Computed values

Ag2Br6InSc (R3, #146); DFT-PBEsol; volume per atom: 28.4 Å3/atom
Al4Ga2PdY (P4/mmm, #123); DFT-PBEsol; unit cell dimension a: 4.154 Å; c-axis lattice parameter: 8.291 Å; mass density: 5.137 g cm⁻³; nearest-neighbor distance averaged over all atoms: 2.567 Å
BrCd2ClF4Na2 (I4mm, #107); SevenNet-0 (machine-learned potential); shear modulus (VRH average): 4.45 GPa; E_VRH: 12.57 GPa; single-crystal elastic constant C11: 44.66 GPa; single-crystal elastic constant C12: 18.39 GPa; single-crystal elastic constant C13: 16.03 GPa; single-crystal elastic constant C33: 30.84 GPa
AlGe2In (P4/mmm, #123), on the lattice of InAlSn2; DFT-PBEsol; DOS within ~0.2 eV of E_F: 0.430 states/eV per atom; average v_F: 9.469 10⁵ m/s
IrW (P4/mmm, #123); r²SCAN+rVV10; ΔE_f: -0.29 eV atom⁻¹
Mg4HgSTe4 (R3m); DFT (r2SCAN); ΔE_f: -0.96 eV atom⁻¹
MgS4SiTl2 (I-42m, #121); DFT (LDA); volume per atom: 22.1 Å3/atom
In3Sc2Au2Zn (P-4m2); SevenNet-l3i5 (machine-learned potential) (remark: without LO-TO splitting); highest optical phonon frequency at Γ: 173 1/cm
NaAg3HfS4 (P-43m), +3.38% shear strain between [001] and [110]; DFT-PBEsol; energy relative to the unstrained structure: 0.858 meV per atom; shear stress τ: 0.335 GPa
Al2GaO7P (Cm, #8); DFT (r2SCAN); ΔE_f: -2.77 eV atom⁻¹
AsCuV (P4/nmm, #129); DFT (r2SCAN); volume per atom: 14.2 Å3/atom
8H-SZn; hybrid DFT (HSE06); volume per atom: 20.0 Å3/atom; vs lab value: volume = 19.71 Å³/atom (8-layer polytype, diffraction)
Br3ClH3I2Li3 (Cm, #8), +1% biaxial strain in the (001) plane; DFT (r2SCAN); lowest zone-center optical phonon frequency (negative if imaginary): 29.77 1/cm; average electronic part of the relative permittivity: 2.784; directionally averaged long-wavelength refractive index: 1.669
GeZn3 (Pm-3m, #221), on the lattice of Cu3Ge; hybrid DFT (HSE06); theoretical band gap: 0.00 eV
BaI2O4 (Ccce, #68); vdW-DF-C09 (remark: doubtful: it relaxed to a cell whose proportions differ from the given one's by over 8%); theoretical band gap: 0.27 eV
B2CdGeO6 (R-3, #148); DFT-PBEsol; incompressibility: 159 GPa
NiAs-type CrS (P63/mmc), on the lattice of NbS; DFT (r2SCAN) (remark: doubtful; without LO-TO splitting); highest optical phonon frequency at Γ: 256 1/cm
Al2BaSi2 (P-3m1, #164); DFT-PBEsol; single-crystal elastic constant C33: 112.7 GPa; single-crystal elastic constant C44: 27.94 GPa; Drude ħω_p (rms average over x, y and z): 2.070 eV; Drude ħω_p (ab-plane component): 2.334 eV; Drude ħω_p (c-axis component): 1.400 eV; (ρλ)_avg over directions: 57.51 10⁻¹⁶ Ω m²
CNNb2Ti6 (Fm-3m, #225); r²SCAN+SOC; ΔE_f: -0.59 eV atom⁻¹
CoCuGa2 (I-4m2, #119); DFT-PBEsol; DOS within ~0.2 eV of E_F: 0.369 states/eV per atom; average v_F: 4.950 10⁵ m/s; shear modulus (VRH average): 54.04 GPa; E_VRH: 145.6 GPa; ν_VRH: 0.347
AsPSnZn (R3m, #160); AM05; ΔE_f: -0.14 eV atom⁻¹
R-Nb2O5 (C2/m), +2% uniaxial strain along [010]; DFT-PBEsol (remark: without LO-TO splitting); highest optical phonon frequency at Γ: 807 1/cm; vs lab value: unstrained Nb2O5 (N, C2/m): highest zone-centre phonon = 995 cm⁻¹ (298 K)
FrH2Pt (Cmcm, #63); DFT-PBEsol; DOS within ~0.4 eV of E_F: 0.143 states/eV per atom; shear modulus (VRH average): 7.21 GPa; E_VRH: 19.31 GPa; highest Γ-point phonon frequency of the simulation cell: 1613 1/cm; ν_VRH: 0.338; isotropic aggregate V_P: 1.952 km s⁻¹
BaO9Sn2Sr2Ti (P3m1, #156); DFT-PBEsol; ΔE_f: -2.61 eV atom⁻¹
C3SiTiV (P3m1, #156), +3.6% shear strain between [11-20] and [1-100]; DFT (r2SCAN); lowest zone-center optical phonon frequency (negative if imaginary): 106.2 1/cm
Cu2O4Si (I-42d, #122), -0.8% biaxial strain in the (001) plane; LDA+U; maximum atom-resolved spin moment: 0.687 Bohr magnetons
CaH6IrRb (F-43m, #216); hybrid DFT (HSE06); lowest zone-center optical phonon frequency (negative if imaginary): 93.10 1/cm
CaCu2Se4Si (I-42m, #121); GW (G0W0@HSE06) (remark: doubtful: the k-mesh, or the interpolation on it, may be too coarse); theoretical band gap: 2.40 eV
hexagonal Cl3CsMg (P63/mmc, #194); DFT (r2SCAN); volume per atom: 28.4 Å3/atom
CGa2V6 (Immm, #71); PET-OMat-S (machine-learned potential) (remark: without LO-TO splitting); highest optical phonon frequency at Γ: 724 1/cm
Na2SbTe4Y (P2/m, #10); MS2 (remark: doubtful: it includes the strain energy of another functional's geometry); ΔE_f: -0.94 eV atom⁻¹
CaPb2F6 (Immm); hybrid DFT (HSE06); theoretical band gap: 5.78 eV